| compound | symmetry | system | functional | remark | result | expt. |
|---|---|---|---|---|---|---|
| ordered InSe0.5S0.5 | P-6m2 | at a (0001) biaxial strain of +0.8% | HSE06@PBE | - | calculated widest gap near the Fermi level 1.048 eV; calculated gap between filled and empty levels 1.048 eV | - |
| Mg2CdHgTe4 | Cm | (010) surface, 4.7 Å film | DFT (PBE) | - | calculated smallest direct gap 2.069 eV | - |
| Zn2HgTe3 | P3m1 | - | Stillinger-Weber (force field) | - | elastic constant C44 15.03 GPa | - |
| ordered Sc0.6Al0.4N | C2/m | (110)-oriented surface, 11.6 Å thick layer | r2SCAN meta-GGA | - | electron affinity 3.9 eV | - |
| PtBi2 | I4/mmm | (100) surface, 6.8 Å film | DFT (PBEsol) | - | work function 4.4 eV | - |
| chalcopyrite GaAgSe2 | I-42d | - | DFT (PBEsol) | - | volume 24 Å³ per atom | volume = 24.42 Å³/atom (diffraction) |
| BiSb3Se6 | - | sheet | DFT-LDA | - | electron affinity 5.2 eV | - |
| ordered Mg0.5Zn0.5F2 | P-421m | - | PET-MAD-S 1.6 (machine-learned potential) | - | volume 11 Å³ per atom | - |
| Ta2O5 | Cmmm | (110) surface, 11.0 Å film | DFT-LDA | - | calculated smallest direct gap 2.767 eV | bulk Ta2O5 (Amm2): band gap = 4.0 eV (powder, diffuse reflectance) |
| Pb3Ba | R-3m | (0001)-oriented surface, 22.6 Å thick layer | DFT-LDA | - | mean distance to the nearest neighbour 3.319 Å; distance between the film's outermost nuclei 19.46 Å; shortest distance between two atoms 3.164 Å | - |
| ordered Na0.5Li2.5P | P3m1 | - | DFT-LDA | - | calculated band gap 0.8 eV | - |
| AlGa5Sb6 | C222 | - | PET-OMat-S+D3(BJ) (machine-learned potential) | - | bulk modulus 49 GPa | - |
| WSeTe | P63mc | - | HSE06 hybrid DFT | - | calculated band gap 1.1 eV | - |
| zincblende InN | - | (110)-oriented surface, 10.6 Å thick layer | DFT (PBEsol) | - | surface energy 1.5 J/m² | - |
| ordered Ta0.5Nb0.5As0.5P0.5 | Imm2 | - | DFT (PBEsol) | - | volume 16 Å³ per atom | - |
| ScGa3O6 | R3 | - | DFT (PBEsol) | - | calculated band gap 3.3 eV | - |
| LiNa2N3O6 | Cm | neutral V_Na center, 24-atom supercell, referenced to the pure elements | DFT-LDA | doubtful: it includes the strain energy of another functional's geometry | defect formation energy 3.9 eV | - |
| CuCoSi2 | Pmn21 | - | PET-OMat-S (machine-learned potential) | doubtful: it relaxed to a cell whose proportions differ from the given one's by over 8% | volume 13 Å³ per atom | - |
| ordered MoS1.5Te0.5 | P3m1 | neutral V_Mo center (next to 3 S and 3 Te), 24-atom simulation cell | PBE+D3(BJ) | doubtful: the moment doesn't fit the electron count, so bands are partly filled on this k-mesh | net spin moment of the cell 0.616 μB; largest spin moment on one atom 0.083 μB | - |
| FeB-type MnB | Pnma | (001)-oriented surface, 6.1 Å thick layer | DFT-LDA | - | density of states within about 0.2 eV of the Fermi level 0.897 states/eV per atom; spin polarisation near the Fermi level 35.11 %; largest spin moment on one atom 2.022 μB | - |
| SnTa3 | Pm-3n | In_Sn center, 12.5% In substitution | DFT-LDA | - | lattice constant a 5.229 Å; mean distance from the doped site to its 12 nearest neighbours 2.929 Å; change in volume per atom 0.036 % | - |
| Ga2NP | P3m1 | (11-20)-oriented surface, 3.6 Å thick layer | optB88-vdW | - | ionization potential 5.7 eV | - |
| GePbSi2C3Sn | Pm | - | MACE-MPA-0 (machine-learned potential) | - | transverse speed of sound in a polycrystal 2.568 km/s; elastic Debye temperature 338.4 K | - |
| Hg3S2Te | P3m1 | neutral S_Te center, 24-atom simulation cell | HSE06 hybrid DFT | - | calculated gap between filled and empty levels 0.000 eV | - |